Calculated properties

Within DFT-PBEsol, the (001) surface of ZrSi2 in Cmcm (9.1 Å film) is found to have a γ_surf of 1.74 J/m².
Within PET-MAD-S 1.6 (machine-learned potential), Ta3Br8 in P-3m1, trigonal (remark: doubtful: it includes the strain energy of another functional's geometry) is found to have an enthalpy of formation of -1.13 eV atom⁻¹.
Within hybrid DFT (HSE06), a (11-20)-oriented CdSiCS surface in P3m1, trigonal (10.0 Å thin film) is found to have a calculated direct band gap of 1.984 eV.
Within DFT (r2SCAN), a Zn substitutional on Al (ZnAl) in SrAl2Si2 in P-3m1, trigonal (1 in every 12 substituted) is found to have an energy of substitution of 0.49 eV.
Within PBE0@PBE, a freestanding sheet of GaBi2SbTe6 is found to have a valence band maximum below the vacuum level of 5.64 eV.
Within r2SCAN+rVV10+SOC, a freestanding sheet of NbW2S4Se2 in Cm, monoclinic (1-layer-thick film) (remark: doubtful) is found to have a work function φ of 5.92 eV.
A neutral O interstitial in CsYO2 in P63/mmc (32-atom cell) was studied in DFT-PBEsol, where its calculated maximum gap around the Fermi energy equals 2.773 eV and its calculated energy gap between occupied and unoccupied states equals 2.773 eV.
A neutral Zr antisite on the Hf site (ZrHf) (site 3 of 3) in Hf3ZrSe5Te3 in Pm, monoclinic (24-atom simulation cell, with respect to the elemental phases) was studied in PBE+D3(BJ), where its E_form equals -0.12 eV.
An Au substitutional on Pd (AuPd) in ScPdSb in Imm2, orthorhombic (biaxially strained by +0.75% in the ordered crystal's own (110) plane, 1 out of 8) was studied in DFT-PBE, where its calculated energy gap between occupied and unoccupied states equals 0.000 eV.
When SiP2 (Pbam) is measured, the optical gap is 1.89 eV (300 K, optical absorption). Within hybrid DFT (HSE06), SiP2 in Pbam, orthorhombic is found to have a calculated direct band gap of 1.280 eV.
The (101) surface of defect stannite ZnIn2Se4 in I-42m (5.2 Å film) was studied in PBE+D3, where its EA equals 4.89 eV.
The (100) surface of alpha-cristobalite-like CO2 in P41212 (4.0 Å film) was studied in HSE06@PBE, where its calculated energy gap equals 6.92 eV.
Measurements on undoped ZnSe0.5Te0.5 (alloy, F-43m) find a band gap of 2.12 eV. Within DFT (r2SCAN), a S substitutional on Te (STe) in Zn2TeSe in P-4m2, tetragonal (1 in every 8 substituted) is found to have a calculated maximum gap around the Fermi energy of 1.507 eV and a calculated energy gap between occupied and unoccupied states of 1.507 eV.
Within DFT-PBEsol, a neutral O vacancy (4-fold site) in HfTiZr2O8 in I-42m (24-atom cell, from the pure elements) is found to have an E_form of 5.77 eV.
The (001) surface of monoclinic HfO2 in P21/c (13.1 Å film) was studied in DFT (r2SCAN), where its valence band maximum below the vacuum level equals 7.36 eV.
Within MACE-MPA-0+D3(BJ) (machine-learned potential), In5GaAs5P in Pm, monoclinic is found to have an average volume per atom of 27.2 Å³/atom.
The (100) surface of CoNiCu in I4mm (3.7 Å film) was studied in DFT (r2SCAN), where its total magnetic moment per atom equals 0.88 μB per atom.
a (0001)-oriented corundum-type Ga2O3 surface (6.7 Å thin film) was studied in rev-vdW-DF2, where its valence band maximum below the vacuum level equals 7.18 eV.
The (11-20) surface of millerite (NiS) in R3m (9.4 Å film) was studied in MACE-MPA-0 (machine-learned potential), where its γ_surf equals 0.50 J/m².
Within PET-MAD-S 1.6 (machine-learned potential), HfTaTe4 in P2/m, monoclinic (remark: doubtful: it includes the strain energy of another functional's geometry) is found to have an enthalpy of formation of -0.67 eV atom⁻¹.
NaFeO2 in P4_12_12, tetragonal was studied in DFT (r2SCAN), where its calculated maximum gap around the Fermi energy equals 2.555 eV and its calculated energy gap between occupied and unoccupied states equals 2.555 eV.
Within PBE0+D3(BJ), a (010)-oriented In3AsSb2 surface in Imm2, orthorhombic (20.7 Å thin film) is found to have a calculated direct band gap of 1.129 eV.
A slab model of the (11-20) surface of Bi (roughly 9 Å in thickness, outermost Bi sites occupied by Sn) was studied in DFT-PBEsol, where its mean nearest-neighbour distance equals 3.053 Å, its thickness between the outermost atoms equals 6.463 Å and its shortest interatomic distance between a substituted site and the remainder of the film equals 3.053 Å.
Within PBE+D2, Ga3Al2P2As3 in Cm is found to have a calculated energy gap of 0.99 eV.